Simulation summary

Pb3Sn in C2/m, #12
functional: PBE
total DOS at the Fermi energy: 0.514 states/eV per atom

AgMn in Pm-3m, #221
functional: RPBE
remark: not the ground state
formation energy: 0.22 eV atom⁻¹

NiPdSi in P3m1, #156, +1.5% uniaxial strain along [1-100]
functional: PBEsol
lattice parameter a: 3.983 Å
c-axis lattice parameter: 5.561 Å
density ρ: 8.490 g/cm3
average nearest-neighbour interatomic distance: 2.349 Å
shortest Ni–X distance (X in the first shell): 2.232 Å
distance from nickel to the furthest atom in its first coordination sphere: 2.926 Å

Cl2MgP2Ti2 in Cm, #8
functional: r²SCAN
remark: doubtful: it includes the strain energy of another functional's geometry
formation energy: -1.12 eV atom⁻¹

antiperovskite Fe3GaN in Pm-3m, #221
functional: PBE
density ρ: 7.648 g/cm3
average nearest-neighbour interatomic distance: 2.053 Å
lattice parameter a: 3.793 Å
mean distance between the iron site and the 2 closest atoms: 1.896 Å
lab value: a = 3.797 Å (powder, X-ray diffraction)

rutile germanium oxide, -1.5% biaxial strain in the (001) plane
functional: GW (G0W0 from PBE)
calculated energy band gap: 3.24 eV
lab value: unstrained GeO2 (rutile, P42/mnm): band gap = 4.68 eV (10 K, optical absorption)

GeMnNiRu in F-43m, #216
functional: PBEsol
formation energy: -0.17 eV atom⁻¹

Li2NbO6Ta in R-3, #148, -2% uniaxial strain along [1-100]
functional: PBEsol
volume: 10.5 Å^3/atom

Co4HfZrSi4 in Cmmm, at 10 GPa
functional: PBE
volume: 12.9 Å^3/atom

Al2CaHfO6 in Imm2, #44
functional: PBE
hole conductivity effective mass (directional harmonic mean): 1.181 m0

C7GeSi8 in Pm, #6
functional: PET-OMAD-S (machine-learned potential)
remark: without LO-TO splitting
maximum zone-center phonon frequency (no LO-TO splitting): 866 cm^-1

rock-salt scandium mononitride
functional: AM05
volume: 11.2 Å^3/atom
lab value: volume = 10.94 Å³/atom (diffraction)

TaTiC2 in P4/mmm
functional: MACE-MPA-0 (machine-learned potential)
formation energy: -0.82 eV atom⁻¹

HfZrO4 in C2/m
functional: PBE
formation energy: -3.43 eV atom⁻¹

zinc-blende ZnS in F-43m
functional: PBEsol
volume: 19.2 Å^3/atom
lab value: volume = 19.09 Å³/atom (diffraction)

Hf4SSe7 in Cm, #8, +1.2% biaxial strain in the (100) plane
functional: MACE-MPA-0+D3(BJ) (machine-learned potential)
strain energy: 2.708 meV per atom
mean biaxial stress (tension positive): 1.498 GPa